compound & space group & system & functional & remark & result & expt. \\
\hline
In$_{2}$PSb & P$\bar{4}$m2, no. 115 & [100], [001] shear strain component = +2.4% & PET-OMat-S (machine-learned potential) & without LO-TO splitting & highest zone-center phonon frequency 264 cm-1 & - \\
MgRu$_{6}$As$_{2}$P$_{2}$ & Amm2, no. 38 & - & DFT (PBE) & - & longest distance from Mg to its first shell of neighbours 2.991 Å & - \\
cubic perovskite lead metastannate & - & - & revTPSS & doubtful & hole mass (harmonic mean over directions) 1.421 m_e & - \\
SnSSe & P3m1, no. 156 & P3m1 site ordering, fraction of unlike pairs = 20% & rev-vdW-DF2 & - & energy relative to the P3m1 order with 40% unlike pairs -0.104 meV/atom & - \\
AuGaSeTe & R3m, no. 160 & +1% biaxial strain in (0001), no Poisson relaxation & SevenNet-0 (machine-learned potential) & - & energy relative to the unstrained cell 2.050 meV/atom; mean in-plane stress, positive in tension 1.111 GPa & - \\
LiNb$_{2}$AgO$_{6}$ & R32, no. 155 & uniaxial strain ε = +1% along [0001] & HSE06@PBE & - & calculated smallest direct gap 3.343 eV & - \\
ScVSi$_{2}$ & Pmma, no. 51 & at 2.5 gigapascals & DFT (PBE) & - & volume 15.0 Å³/atom & - \\
InGaS2Te & Imm2 & - & PET-MAD-S 1.6 (machine-learned potential) & - & shear modulus (Hill average) 15.73 GPa; Young's modulus (Hill average) 38.77 GPa; Poisson's ratio (Hill average) 0.233; longitudinal speed of sound in a polycrystal 3.223 km/s; transverse speed of sound in a polycrystal 1.903 km/s; elastic Debye temperature 204.8 K & - \\
half-Heusler yttrium palladium bismuthide & F$\bar{4}$3m, no. 216 & - & DFT (LDA) & - & shear modulus (Hill average) 44.09 GPa; Young's modulus (Hill average) 114.3 GPa; elastic constant C11 151.2 GPa; elastic constant C12 64.69 GPa; elastic constant C44 44.68 GPa; Poisson's ratio (Hill average) 0.296 & - \\
In$_{2}$HfSiO$_{7}$ & Cm, no. 8 & - & DFT (LDA) & - & calculated smallest direct gap 2.668 eV & - \\
Zn3Ga2O6 & R3m & +4.5% shear strain between [11-20] and [1-100] & DFT (PBE) & - & hole mass (harmonic mean over directions) 0.942 m_e; energy relative to the unstrained cell 2.858 meV/atom; shear stress 1.735 GPa & - \\
TaNbC2 & P-6m2 & - & PET-MAD-S 1.6 (machine-learned potential) & - & bulk modulus 229 GPa & - \\
Cd$_{6}$SSe$_{2}$Te$_{3}$ & C2/m, no. 12 & - & PET-OMat-S (machine-learned potential) & without LO-TO splitting & highest zone-center phonon frequency 159 cm-1 & - \\
TiZr$_{2}$Se$_{6}$ & Immm, no. 71 & - & MACE-MPA-0 (machine-learned potential) & - & lowest optical phonon at the zone centre (negative if imaginary) 37.91 cm⁻¹ & - \\
β-gallium(II) selenide & - & (0001) plane strained biaxially by -2.25% & DFT (LDA) & - & volume 23.1 Å³/atom & unstrained GaSe (P63/mmc): volume 24.24 Å³/atom (diffraction) \\
WO$_{3}$ (tungsten(VI) oxide) & P2$_{1}$/c, no. 14 & - & DFT (PBEsol) & - & lattice constant a 5.342 Å; lattice constant b 5.293 Å; lattice constant c 7.708 Å; density 7.067 g/cm³; mean distance to the nearest neighbour 1.790 Å; β of the conventional cell 90.42 ° & WO3 (triclinic, P-1): density 7.16 g/cm³ \\
Re$_{3}$Fe$_{3}$Pt$_{2}$ & Amm2, no. 38 & - & PET-OMat-S (machine-learned potential) & - & shear modulus (Hill average) 119.3 GPa; Young's modulus (Hill average) 289.2 GPa & - \\
MgAg$_{2}$SiS$_{4}$ & I$\bar{4}$, no. 82 & (001) plane strained biaxially by +4.5% & HSE06@PBE & - & calculated band gap 2.78 eV & - \\
In$_{5}$Al$_{2}$N$_{7}$ & R$\bar{3}$m, no. 166 & - & RPBE & - & calculated band gap 0.65 eV & - \\
Hg$_{2}$ZnTe$_{3}$ & C2, no. 5 & - & r2SCAN+D3(BJ) & - & mean electron effective mass 0.24 m_e & - \\
rock salt zirconium mononitride & Fm$\bar{3}$m, no. 225 & (110) plane strained biaxially by +3% & SevenNet-l3i5 (machine-learned potential) & without LO-TO splitting & highest zone-center phonon frequency 430 cm-1 & - \\
Mo$_{4}$AlSe$_{8}$ & F$\bar{4}$3m, no. 216 & - & DFT (PBEsol) & - & net magnetic moment 0.07 μB/atom & - \\
MgMnSeTe & Pm & - & PET-OMat-S (machine-learned potential) & without LO-TO splitting & highest zone-center phonon frequency 240 cm-1 & - \\
Hg$_{5}$S$_{4}$Te & I$\bar{4}$m2, no. 119 & - & DFT (LDA) & doubtful & shear modulus (Hill average) 11.60 GPa; Young's modulus (Hill average) 32.71 GPa; elastic constant C11 86.53 GPa; elastic constant C12 42.60 GPa; elastic constant C13 54.62 GPa; elastic constant C33 67.98 GPa & - \\